Calculations on RbKPtP2 in Cmcm, no. 63 with r2SCAN+rVV10 yield an energy of formation of -0.62 eV/atom.

With r²SCAN, we obtain for CaHfZn in P4/nmm, no. 129 an energy of formation of -0.12 eV/atom.

Calculations on Tl2FeSnCl6 in P-1, no. 2 with r2SCAN+U+rVV10 yield an energy of formation of -1.16 eV/atom.

With r2SCAN+rVV10, we obtain for NaLiThBr6 in P-31c, no. 163 an energy of formation of -1.86 eV/atom.

Calculations on C34H28O16 in P-1, no. 2 with r2SCAN+rVV10 yield an energy of formation of -0.39 eV/atom.

With r²SCAN, we obtain for BaCuInP2 in C2/m, no. 12 an energy of formation of -0.65 eV/atom.

Calculations on Li2FeO3 in C2/m, no. 12 with r2SCAN+U yield an energy of formation of -1.86 eV/atom.

With r²SCAN, we obtain for In2GaSn3 in C2/m an energy of formation of 0.11 eV/atom.

Calculations on YNi5Ge2 in Immm, no. 71 with r²SCAN yield an energy of formation of -0.42 eV/atom.

With r²SCAN, we obtain for La2Rh2Si in C2/c, no. 15 an energy of formation of -0.91 eV/atom.

With r2SCAN+rVV10, we obtain for Na3Pm2TmSe6 in C2/m, no. 12 an energy of formation of -1.97 eV/atom.

With r2SCAN+rVV10, we obtain for Rb3Sr2NpTe6 in C2/m an energy of formation of -1.44 eV/atom.

Calculations on PbInTiBr6 in P1, no. 1 with r2SCAN+U+rVV10 yield an energy of formation of -1.13 eV/atom.

Calculations on Sr12Ag6In in Im-3 with r²SCAN yield an energy of formation of -0.22 eV/atom.

Calculations on Cs2TlPaS4 in P2/m, no. 10 with r2SCAN+rVV10 yield an energy of formation of -1.49 eV/atom.

With r2SCAN+rVV10, we obtain for Cs3PmTm2Te6 in C2/m an energy of formation of -1.65 eV/atom.

Calculations on Ta2NiTe6 in C2/m, no. 12 with r2SCAN+rVV10 yield an energy of formation of -0.32 eV/atom.

Calculations on YSbSe in I4/mmm, no. 139 with r2SCAN+rVV10 yield an energy of formation of -1.54 eV/atom.

With r²SCAN, we obtain for SrZn2InGa in Imm2 an energy of formation of -0.38 eV/atom.

Calculations on FeAl4 in C2/c, no. 15 with r²SCAN yield an energy of formation of -0.08 eV/atom.

With r²SCAN, we obtain for LuRh2 Laves phase an energy of formation of -0.79 eV/atom.

With r²SCAN, we obtain for KPuO4 in C2/c, no. 15 an energy of formation of -2.39 eV/atom.

With r2SCAN+rVV10, we obtain for KCaAs in P4/nmm, no. 129 an energy of formation of -1.04 eV/atom.

With r2SCAN+U, we obtain for LaAcCr2O8 in I-4m2, no. 119 an energy of formation of -2.78 eV/atom.

Calculations on ordered Ta0.25Nb0.75C in Cmmm, no. 65 with r²SCAN yield an energy of formation of -0.65 eV/atom.

Calculations on weberite-type Gd3NbO7 in Cmcm, no. 63 with r²SCAN yield an energy of formation of -3.54 eV/atom.

With r²SCAN, we obtain for A15 Nb3Al in Pm-3n, no. 223 an energy of formation of -0.22 eV/atom. When it is measured, the formation enthalpy is -77 kJ/mol (powder, 298 K, Knudsen effusion vapour pressure).

Calculations on BaCd2(PO4)2 in R-3, no. 148 with r²SCAN yield an energy of formation of -2.40 eV/atom.

Calculations on TaPd2Se3 in P21/m with r2SCAN+rVV10 yield an energy of formation of -0.56 eV/atom.

With r²SCAN, we obtain for SrNiZn2 in Cmcm an energy of formation of -0.23 eV/atom.

With r2SCAN+U, we obtain for Ga2CrSbO8 in Cmmm, no. 65 an energy of formation of -1.85 eV/atom.

With r²SCAN, we obtain for AgMnUSe4 in Imma, no. 74 an energy of formation of -0.97 eV/atom.